At the PBEsol+SOC level, sodium manganese tin telluride (Na2MnSnTe4) [P-4] shows a largest on-site spin moment of 4.030 Bohr magnetons and a largest magnitude of the atomic orbital moment μ_L of 0.049 Bohr magnetons.
In the lab, CO2 (Pa-3) shows a Poisson's ratio of 0.26 (80 K). According to r2SCAN+D3(BJ), CO2 [P42/mnm] has a C33 of 14.72 GPa, a C44 of 8.46 GPa and a ν_VRH of 0.282.
At the MACE-MPA-0 (machine-learned potential) level, iron arsenide (Fe3As) [Pm-3n] (remark: without LO-TO splitting) shows a highest Γ-point phonon frequency of 298 1/cm.
According to MACE-MPA-0 (machine-learned potential), FePt6Ag intermetallic [I4/mmm] has a Hill-averaged shear modulus G_H of 75.35 GPa, a Hill-averaged Young's modulus of 202.7 GPa, a frequency of the highest optical mode at Γ in the computed cell of 205.6 1/cm, a ν_VRH of 0.345, an isotropic aggregate V_P of 4.218 km s⁻¹ and a transverse sound velocity v_t of the polycrystalline aggregate of 2.051 km s⁻¹.
According to r2SCAN+D3(BJ), AgS2TaO7 [Cmcm] (-1.6% biaxial strain in the (100) plane) (remark: doubtful) has a conduction-band effective mass of 2.04 mₑ.
According to DFT-r2SCAN, ordered Mg0.5Hg0.5Te [Pmn21] (ε = +1.5% along [010], all other strain components zero) has a conduction-band effective mass of 0.10 mₑ.
At the DFT-HSE06 level, iron thallium sulfide (Fe2TlS2) [I4/mmm] (remark: doubtful: it includes the strain energy of another functional's geometry) shows a ΔH_f of 0.18 eV atom⁻¹.
At the rVV10 level, vanadium tin sulfide (VSn2S6) [C2/m] shows a compression modulus of 38 GPa.
When unstrained Fe2O3 (R-3c) is measured, the volume is 10.04 Å³/atom (diffraction). At the DFT-r2SCAN level, Rh2O3(II)-type Fe2O3 [Pbcn] (-0.75% equibiaxial strain in (100)) shows a cell volume per atom of 9.9 Å³ per atom.
According to DFT-PBEsol, Ti6GeSb [Pm-3] (remark: without LO-TO splitting) has a highest Γ-point phonon frequency of 315 1/cm.
According to HSE06+D3, C4H6N6O3 [C2/c] (under 2 GPa) has a longest C–X distance (X = first-shell neighbor) of 1.463 angstrom and a change in cell volume of -10.54 %.
According to PET-OMat-S+D3(BJ) (machine-learned potential), C14H10Br4FeS9 [P-1] (under 2 GPa) (remark: without LO-TO splitting) has a highest Γ-point phonon frequency of 3083 1/cm.
According to optB86b-vdW, CrPt2Sn [Fm-3m] (remark: not the ground state) has a D(E) averaged from about 0.2 eV below to about 0.2 eV above E_F of 0.631 states/eV per atom, an average v_F of 5.020 10⁵ m/s, a spin polarization near the Fermi level of 27.64 % and a largest on-site spin moment of 3.221 Bohr magnetons.
Experimentally, Ga2Te5 (I4/m) has a smallest direct gap of 1.36 eV (film, optical absorption corrected for scattering). According to DFT-HSE06, gallium telluride (Ga2Te5) [I4/m] (+3% [100] uniaxial strain) has a calculated E_g^dir of 1.780 eV.
According to DFT-r2SCAN, AgCuHgGeS4 [I-4] has a ΔH_f of -0.34 eV atom⁻¹.
At the DFT-r2SCAN level, ordered Hf2.5Ti1.5Mo3 [Pm] shows a D(E) averaged from about 0.4 eV below to about 0.4 eV above E_F of 1.194 states/eV per atom.
At the HSE06+D3(BJ) level, C2H6Br5SeTa [Cmc21] (under 4 GPa) shows a calculated E_g of 2.61 eV.
According to TM, tantalum iron silicide (Ta2FeSi2) [P4/mbm] has a ΔH_f of -0.59 eV atom⁻¹.
At the r2SCAN+D3(BJ) level, tantalum palladium sulfide (Ta2PdS6) [C2/m] ((001) biaxial strain, ε_∥ = +1.5%, ε_⊥ = 0) shows a strain energy of 3.464 meV atom⁻¹ and a mean in-plane stress (negative in compression) of 1.942 GPa.
According to DFT-PBEsol, Fe2Pt3Pd7 [C2/m] (+1.8% shear strain between [010] and [100]) has an average nearest-neighbor distance of 2.677 angstrom, a smallest first-neighbour distance of platinum of 2.653 angstrom and a longest Pt–X distance (X = first-shell neighbor) of 2.777 angstrom.
According to GFN1-xTB (tight binding), Al2B5N4P3 [R3m] has a calculated E_g of 0.00 eV.
According to DFT-PBEsol, yttrium nickel aluminum silicide (Y2Ni4AlSi3) [P-4m2] has a cell volume per atom of 14.8 Å³ per atom.
According to DFT-r2SCAN, Ba3La6CoNi2 intermetallic [P-31m] has a cell volume per atom of 37.8 Å³ per atom.
According to DFT (LDA), Fe4PtPdNi2 intermetallic [Cmmm] has a D(E) averaged from about 0.2 eV below to about 0.2 eV above E_F of 0.674 states/eV per atom, a spin polarization near the Fermi level of -28.02 %, a Hill-averaged shear modulus G_H of 105.2 GPa, a Hill-averaged Young's modulus of 274.8 GPa, a largest on-site spin moment of 2.606 Bohr magnetons and an orbital contribution to the magnetic moment of the most magnetic element of 0.058 Bohr magnetons.